Q: What does r2SCAN+rVV10 give for C5H9Cl4FeN2 (space group P21, monoclinic)?
A: The electron mass in a direction 2° away from the perpendicular to the b–c plane is 24 m0.

Q: What does HSE06 hybrid DFT give for Sn2Nb2O7 (space group C2/m, monoclinic)?
A: The theoretical band-gap energy is 2.5 eV.
In the lab, Sn2Nb2O7 (Fd-3m) shows a band gap of 2.3 eV (powder, diffuse reflectance absorption edge).

Task: estimate the r2SCAN+rVV10 result for WMo3Te2Se6 (space group P-6m2, hexagonal).
Answer: mean Bader basin volume V_Bader of W 15.9 Å³, mean Bader basin volume V_Bader of Mo 14.1 Å³, mean Bader basin volume V_Bader of Te 27.7 Å³ and mean Bader basin volume V_Bader of Se 24.7 Å³

Task: estimate the r2SCAN meta-GGA result for Y3Pt2 (space group P-3m1, trigonal).
Answer: ε2^inter(3 eV) 6.6 and ε2^inter(5 eV) 11

Task: estimate the r2SCAN+rVV10 shifted to the HSE06 gap result for C14H18N2O3S (space group P-1, triclinic).
Answer: refractive index at 589 nm for light polarized at 36° to a 1.54, refractive index n for 589 nm light polarised almost normal to the a–b plane 1.87 and refractive index n at 44° from [010] (λ = 589 nm) 1.98

Task: estimate the r2SCAN meta-GGA result for AgCuSe4 (space group P2/c, monoclinic).
Answer: spectral position of the reflectivity minimum 650 nm and reflectance R(λ_dip) 33 %

Task: estimate the r2SCAN meta-GGA result for LaNiAsN (space group P4/nmm, tetragonal).
Answer: Fermi-level density of states 0.33 per eV per atom

Q: What does r2SCAN meta-GGA give for AgPa2NbO8 (space group I-4, tetragonal)?
A: The shortest Nb–O bond length is 1.88 Å, the shortest Pa–O bond length is 2.16 Å and the shortest Ag–O bond length is 2.37 Å.

Q: What does r2SCAN meta-GGA give for SrLaSn2 (space group Pmc21, orthorhombic)?
A: The mean Bader basin volume V_Bader of Sr is 21.6 Å³, the mean Bader basin volume V_Bader of La is 28.7 Å³ and the mean Bader basin volume V_Bader of Sn is 41.2 Å³.

Task: estimate the r2SCAN meta-GGA result for Mg2Pd2Si3 (space group C2/m).
Answer: bulk modulus B0 117 GPa

Q: What does r2SCAN meta-GGA give for LaAg3Ga (space group Cm)?
A: The C11 is 105 GPa, the C12 is 71.1 GPa, the C13 is 69.2 GPa, the C22 is 111 GPa, the C23 is 64.1 GPa and the C33 is 76.0 GPa.

Task: estimate the r2SCAN meta-GGA result for Cs4KF5 (space group I4/m).
Answer: convex hull distance ΔE_hull 17 meV per atom, cohesive energy of the solid 3.65 eV per atom and theoretical density 4.34 g/cm^3